DFT results

| compound | symmetry | system | theory | remark | result | experiment |
|---|---|---|---|---|---|---|
| HfNi2Cu | I4/mmm | Sc substituting for Hf, 1 in 8 | r2SCAN | - | mean density of states in a window of roughly ±0.4 eV centred on E_F 0.398 states/eV per atom | - |
| TlMnCl₃ | Pnma | (001) surface plane, 7.2 Å film | PBEsol+DMFT | - | calculated bandgap energy 3.73 eV | - |
| Ni₅Zn₂As | I4/mmm | - | PBEsol | - | C33 238.5 GPa; C44 92.13 GPa; polycrystalline Poisson's ratio ν (Hill average) 0.341; longitudinal acoustic velocity (polycrystalline average) 5.510 km s⁻¹; shear sound speed (polycrystalline) 2.710 km s⁻¹; θ_D^el 403.9 K | - |
| Cu2ZnSiO4 | C2/m | - | PBEsol | - | B_0 162 GPa | - |
| L21 NbRu₂Al | - | Si substituting for Al, 1 in 8 | optB88-vdW | - | mean density of states in a window of roughly ±0.4 eV centred on E_F 0.291 states/eV per atom | - |
| akimotoite (MgSiO₃) | R3̄ | In substituting for Si, 1 in 8 | rVV10 | doubtful: it includes the strain energy of another functional's geometry | substitution energy 6.25 eV | - |
| LaZrCu | Cmcm | - | PET-MAD-S 1.6 (machine-learned potential) | - | ΔH_f -0.06 eV per atom | - |
| Sc₃IrO₆ | R3̄ | Ca substituting for Sc, 1 in 12 | PBEsol | - | total magnetic moment per cell 1 Bohr magnetons; largest atomic spin magnetic moment 0.166 Bohr magnetons | - |
| Pt₅NiCu₆ | Immm | neutral vacant Pt site (site 3 of 3), 36-atom cell | WC | - | mean density of states in a window of roughly ±0.4 eV centred on E_F 1.177 states/eV per atom | - |
| ordered Cu₃In₀.₅Ga₀.₅ | P6̄m2 | - | BEEF-vdW | - | mean density of states in a window of roughly ±0.4 eV centred on E_F 0.310 states/eV per atom | - |
| post-perovskite MgGeO₃ | Cmcm | As substituting for Ge, 1 in 6 | HSE06 | - | calculated largest E_g near the Fermi energy 2.892 eV; calculated occupied-unoccupied gap 0.000 eV | undoped MgGeO3 (Pbca): optical gap 5.68 eV (polycrystal, 295 K, diffuse reflectance) |
| FrNaH₂ | P4/nmm | (100) surface plane, 13.5 Å film | MS-PBEl | - | conduction band minimum below the vacuum level 0.66 eV | - |
| K₄Si₂AsP₃ | Cm | - | r2SCAN | - | volume per atom 27.8 Å³ per atom | - |
| Hf5BN4 | I4/m | C substituting for N, 1 in 12 | SevenNet-l3i5 (machine-learned potential) | - | substitution energy 1.53 eV | - |
| Pt3Si | C2/m | Sb substituting for Si, 1 in 8 | PET-MAD-S 1.6 (machine-learned potential) | - | substitution energy 1.92 eV | - |
| TiRh₂ | Pnma | (100) surface plane, 10.5 Å film | optB86b-vdW | doubtful: it includes the strain energy of another functional's geometry | γ_surf 2.80 J m-2 | - |
| AgBi₂O₃F | P2₁/m | - | HSEsol+SOC | - | CBM effective mass 0.92 m_e | - |
| ZnTe | R3̄m | - | HSE06+D3 | - | lattice parameter along the a axis 4.300 Å; unit-cell parameter c 21.17 Å; mass density 5.671 g/cm³; mean nearest-neighbour distance 2.647 Å; average nearest-neighbor distance around Te (CN = 4) 2.686 Å | ZnTe (F-43m): density 5.7 g/cm³ (300 K) |
| Nb₄MoCN₄ | P3m1 | neutral vacant Mo site, 40-atom cell, from the pure elements | r2SCAN+D3(BJ)-ATM+SOC | doubtful: it includes the strain energy of another functional's geometry | formation energy 5.21 eV | - |
| Y₆Pb₃GeSi₄ | P1 | - | PBEsol | - | mean density of states in a window of roughly ±0.4 eV centred on E_F 0.470 states/eV per atom; excess enthalpy over a mechanical mixture of C2/m Y₃Ge₂Si₂ and C2/m Y₃Pb₂Si₂ 14.71 meV/atom | - |
| KCl3 | P-1 | (001) surface, 15.2 Å film | mTASK | - | E_vac − E_VBM 7.51 eV | - |
| ReSeTe | - | neutral vacant Se site (site 1 of 2) in a sheet, 36-atom cell | r2SCAN+D3(BJ) | - | conduction band minimum below the vacuum level 4.28 eV | - |
| Mg₂LaAs₂ | - | slab model of the (101̄1) surface, about 10 Å thick (on the ordered crystal's own axes), with P for the outermost As | PBEsol | - | electron work function 4.23 eV | - |
| Sc₂MnRh₃ | P3̄m1 | - | r2SCAN | - | ΔH_f -0.92 eV per atom | - |
| Ti2PdNi2 | P4/mbm | - | PBEsol | - | ΔH_f -0.52 eV per atom | - |
| Zr2Co2Au | P4/mbm | - | HSE06 | - | calculated bandgap energy 0.00 eV | - |
| Pt₆Cu₅Sb | Immm | - | HSE06 | doubtful: it includes the strain energy of another functional's geometry | ΔH_f -0.31 eV per atom | - |
| Ga₂Al₅GeSb₈ | P1 | close pair | r2SCAN+D3(BJ)-ATM | - | calculated largest E_g near the Fermi energy 0.397 eV; calculated occupied-unoccupied gap 0.000 eV | - |
| Cd₃HgSe₂Te₂ | Pm | - | HSE06 | - | calculated largest E_g near the Fermi energy 0.539 eV; calculated occupied-unoccupied gap 0.539 eV | - |
| AuCu6Sn5 | Pm | neutral Sn-on-Cu antisite (next to 1 Au, 2 Cu and 5 Sn), 24-atom cell, from the pure elements | r2SCAN | - | formation energy 0.65 eV | - |
| Sr₄Sb₂O | I4mm | - | PBEsol | - | volume per atom 29.9 Å³ per atom | - |
| ordered Mg₀.₅Hg₀.₅S | Cm | (010) surface plane, 6.2 Å film | PBEsol | - | conduction band minimum below the vacuum level 4.06 eV | - |